orthorhombic CdZnSSe (Pmm2, #25)
functional: PBEsol
computed band gap: 0.91 eV
experiment: Cd0.5Zn0.5S0.5Se0.5 (wurtzite, P63mc): band gap = 2.43 eV (film, 300 K, optical transmission)

KNaPbN2 (P-4m2)
functional: PBE
computed band gap: 0.00 eV

orthorhombic Sc<sub>3</sub>CoB<sub>2</sub>C<sub>2</sub> (Imm2, #44), +1% biaxial strain in the (010) plane
functional: LDA
computed band gap: 0.00 eV

trigonal GaAlBN<sub>3</sub> (P3m1, #156)
functional: PBE
computed band gap: 2.98 eV

W3MoS6Te2 (Pm), +1.5% biaxial strain in the (001) plane, other dimensions held
functional: PBE0@PBE
computed band gap: 1.76 eV

rhombohedral MgSiO<sub>3</sub> (magnesium metasilicate) (R3c, #161), +2.4% biaxial strain in the (0001) plane
functional: PBE
computed band gap: 4.55 eV
experiment: unstrained MgSiO3 (enstatite, Pbca): band gap = 8.8 eV (300 K, normal-incidence specular reflectance)

InTe (R3m)
functional: PBE+D4
computed band gap: 0.25 eV
experiment: InTe (I4/mcm): band gap = 0.22 eV (polycrystal, optical absorption)

monoclinic Pt<sub>2</sub>Bi<sub>3</sub>P (P2<sub>1</sub>, #4)
functional: PBEsol
computed band gap: 0.00 eV

rhombohedral AlGaO<sub>3</sub> (R32, #155)
functional: HSE06@PBE
computed band gap: 5.86 eV
experiment: AlGaO3 (alloy, R-3c): band gap = 6.45 eV (film, XPS energy-loss onset)

CuO (P42/mmc), +2.4% uniaxial strain along [001]
functional: LDA
computed band gap: 0.00 eV

hexagonal ZnSe (zinc selenide) (P6<sub>2</sub>22, #180)
functional: LDA
computed band gap: 0.46 eV
experiment: ZnSe (zincblende, F-43m): band gap = 2.67 eV

CuPAsI (Pmm2)
functional: HSEsol
computed band gap: 0.00 eV